Crystal  Symmetry  System  Method  Remark  Result  experiment
Ge3 N8 Zr3  R3  V$_{\mathrm{N}}^{0}$ (next to 1 Ge and 2 Zr), 28-atom cell, from the pure elements  LDA  doubtful: it includes the strain energy of another functional's geometry  defect formation enthalpy ΔH$_f$ 3.3 eV  -
S2 Se2 Ta1 W1  P$\bar{6}$m2  Bi$_{\mathrm{Se}}$, 1 in 8  r²SCAN+D3(BJ)  -  substitution energy E$_{sub}$ 2.4 eV  -
Cd2 Mg1 O4 Zn1  Amm2  -  r²SCAN+rVV10  -  Debye characteristic temperature from elastic data 268.9 K  -
Al2 Ga1 In3 N6  Cm  -  PET-OMAD-S (machine-learned potential)  -  volume 13 A^3/atom  -
SnCSi22  Amm2  -  GFN1-xTB (tight binding)  -  Vickers hardness predicted by an empirical model 7.200 GPa; polycrystalline longitudinal elastic wave velocity v$_l$ 7.873 km s⁻¹; isotropic aggregate V$_S$ 4.410 km s⁻¹; Debye characteristic temperature from elastic data 528.6 K  -
Co1 Ni2 Si6  P$\bar{3}$m1  -  PBE  -  D(E) averaged from about 0.2 eV below to about 0.2 eV above E$_F$ 0.206 states/eV per atom  -
Ga4AlP5  I-4  -  PET-OMAD-S (machine-learned potential)  -  bulk elastic modulus 79 GPa  -
NiAs-type SnCu  -  -  PBEsol  -  a 4.119 Å; lattice constant c 4.987 Å; ρ$_{calc}$ 8.259 g/cm^3; ⟨d$_{NN}$⟩ 2.589 Å; minimum nearest-neighbour distance 2.494 Å  a = 4.198, c = 5.096 Å (NiAs type)
C1 Ge1 Si2(11$\bar{2}$0)  R3m  8.4 Å film  LDA  doubtful: it includes the strain energy of another functional's geometry  surface energy 0.8 J m-2  -
Cr1 P2 Se8 V1  C2  ultrathin sheet, 2 layers  LDA  -  D(E) averaged from about 0.2 eV below to about 0.2 eV above E$_F$ 0.522 states/eV per atom; spin polarization ratio near the Fermi energy 75.03 %; maximum local spin moment 3.038 μ_B  -
3R-WS2  R3m  sheet, 3 layers  vdW-DF-cx  doubtful  electron affinity χ 4.1 eV  -
Sc3BiO4Se2  Amm2  -  SevenNet-0 (machine-learned potential)  doubtful: the cell and its end members may not have kept one structure  ΔE$_{mix}$ vs. I4/mmm Bi$_2$O$_2$Se and I4/mmm Sc$_2$O$_2$Se 10.02 meV atom⁻¹  -
S1 Te2 Zr3  R32  Zr$_{\mathrm{i}}^{0}$, 24-atom cell, from the pure elements  LDA  doubtful: it includes the strain energy of another functional's geometry  defect formation enthalpy ΔH$_f$ 2.8 eV  -
LiNbO3-type ZnGeO3  R3c  (11-20) surface, 7.6 Å film  PET-OMat-S+D3(BJ) (machine-learned potential)  -  surface energy 1.3 J m-2  -
SrMg2FeH8  P-3m1  neutral H vacancy (next to 1 Fe), 36-atom cell, from the pure elements  SCAN  doubtful: it includes the strain energy of another functional's geometry  defect formation enthalpy ΔH$_f$ 1.5 eV  -
As2 In5 P3  Cm  -  r²SCAN  doubtful: it includes the strain energy of another functional's geometry  formation energy from the elements -0.4 eV/atom  -
Ga4 S1 Se3  Cm  ultrathin sheet, 2 layers  GLLB-SC  -  theoretical energy band gap 2.8 eV  -
In$_2$O$_3$ (indium oxide)  Pbcn  (010) surface plane, 8.3 Å film  r²SCAN+D3(BJ)-ATM  -  ionisation energy 6.5 eV  In2O3 (Ia-3): ionisation energy 8.15 eV
Cu6 Ni1(100)  C2/m  12.6 Å film  PBE  -  ⟨d$_{NN}$⟩ 2.505 Å; distance between the top and bottom atomic planes of the slab 11.79 Å; minimum nearest-neighbour distance 2.456 Å  -
Cd1 S3 Sn1  R$\bar{3}$  Tl$_{\mathrm{Cd}}$, 1 in 6  SevenNet-0 (machine-learned potential)  -  substitution energy E$_{sub}$ 0.7 eV  -
zinc-blende boron arsenide(110)  -  20.4 Å film  r²SCAN+D3(BJ)  -  theoretical minimum direct energy gap 1.771 eV  bulk BAs (F-43m): smallest direct gap 4.12 eV (298 K, ellipsometry)
Al1 In6 P7  I$\bar{4}$m2  V$_{\mathrm{In}}^{0}$ (site 2 of 3), 28-atom cell, from the pure elements  MACE-MPA-0+D3(BJ) (machine-learned potential)  -  defect formation enthalpy ΔH$_f$ 3.6 eV  -
diamond-cubic germanium  -  -  vdW-DF-cx  -  volume 23 A^3/atom  volume 22.64 Å³/atom (298 K, diffraction)
Li2PtSb  F-43m  neutral Pt vacancy, 32-atom cell, from the pure elements  optB88-vdW  doubtful: it includes the strain energy of another functional's geometry  defect formation enthalpy ΔH$_f$ 1.2 eV  -